Simulation summary

At the HSE06 level, Zr₆In₃C₂As (#8) shows a volume of 19.7 Å³/atom.
At the PBEsol level, LuGeNO₂ (#74) shows a volume of 10.5 Å³/atom.
At the HSE06 level, ZrTi₂Mo (#123) shows a volume of 18.0 Å³/atom.
According to r²SCAN, ZnCdSb2P2 (P1) has a volume of 24.9 Å³/atom.
According to r²SCAN, ScRuNiGa (F-43m) has a volume of 14.1 Å³/atom.
According to PBEsol+D3(BJ), chalcopyrite AgAlS2 (I-42d) (-1.2% biaxial strain in the (001) plane) has a volume of 20.2 Å³/atom. In the lab, unstrained AgAlS2 (I-42d) shows a volume of 20.80 Å³/atom (diffraction).
According to r²SCAN, Sc₂SnSe₄ (#227) has a volume of 27.6 Å³/atom.
According to r²SCAN, alpha-PbO2-type CaCl₂ has a volume of 27.8 Å³/atom. Experiment gives CaCl2 (Pnnm) a volume of 28.09 Å³/atom (diffraction).
According to r2SCAN+SOC, La2PtNiZn4 (Amm2) has a volume of 19.4 Å³/atom.
At the r²SCAN level, Ba₅SSe₄ (#71) (+2.4% strain applied along the [010] axis) shows a volume of 36.6 Å³/atom.
At the r²SCAN level, CdSbP (C2) (+1.5% uniaxial strain along [100]) shows a volume of 27.1 Å³/atom.
At the HSE06 level, Ti₂Ir (#139) shows a volume of 15.1 Å³/atom.
At the r²SCAN level, Mg₂PtO₄ (#65) shows a volume of 11.0 Å³/atom.
At the PBEsol level, ZrSnO₄ (#15) shows a volume of 11.4 Å³/atom.
According to PET-OMat-S (machine-learned potential), NiCo₂In₃ (#123) has a volume of 15.4 Å³/atom.
According to r²SCAN, Pd2Cu3In3 (P-62m) has a volume of 16.6 Å³/atom.
According to rMS-RPBEl, Ag₂InBS₄ (#82) ((001) biaxial strain, ε = +3%) has a volume of 21.0 Å³/atom.
At the PET-OMAD-S+D3(BJ) (machine-learned potential) level, rock-salt MgS (Fm-3m) shows a volume of 16.7 Å³/atom. When MgS (Fm-3m) is measured, the volume is 17.61 Å³/atom (diffraction).
At the vdW-DF-cx level, Ba₂SrCaCu (#123) shows a volume of 43.2 Å³/atom.
According to r²SCAN, rock-salt SrS (Fm-3m) has a volume of 27.6 Å³/atom. Experimentally, it has a volume of 27.27 Å³/atom (diffraction).
At the mBEEF level, LiSn2I5 (C2) (+1% uniaxial strain along [100]) shows a volume of 42.3 Å³/atom.
According to r²SCAN, HfCo3 (Pm-3m) has a volume of 12.7 Å³/atom.
At the r2SCAN+rVV10 level, CoAsO₄ (#12) shows a volume of 10.2 Å³/atom.
At the LDA level, V₂MoCr (#225) (+1.5% strain applied along the [110] axis) shows a volume of 12.7 Å³/atom.
At the HSE06 level, K₅AuO₂Te (#123) shows a volume of 30.1 Å³/atom.
According to HSE12s, η-AuSn₄ (#68) (+1.6% strain applied along the [001] axis) has a volume of 25.5 Å³/atom. In experiments on unstrained AuSn4 (Aea2), the volume is 24.84 Å³/atom (diffraction).
According to PBEsol, fergusonite LaNbO₄ ((001) biaxial strain, ε = +2.4%) has a volume of 13.9 Å³/atom. Experimentally, unstrained LaNbO4 (C2/c) has a volume of 13.95 Å³/atom (diffraction).
According to LDA, HgCd₂S₂Se (#44) has a volume of 25.1 Å³/atom.
At the r²SCAN level, SrLi₂GeS₂Se₂ (#5) shows a volume of 22.7 Å³/atom.
At the PBEsol level, AlIn₃N₂PAs (#1) (-3% strain applied along the [001] axis) shows a volume of 18.6 Å³/atom.
According to MS-PBEl, Ti₂AgCu (#99) has a volume of 15.5 Å³/atom.
According to r²SCAN, K2Mg2SbP (P4mm) (1 + 1 superlattice) has a volume of 28.4 Å³/atom.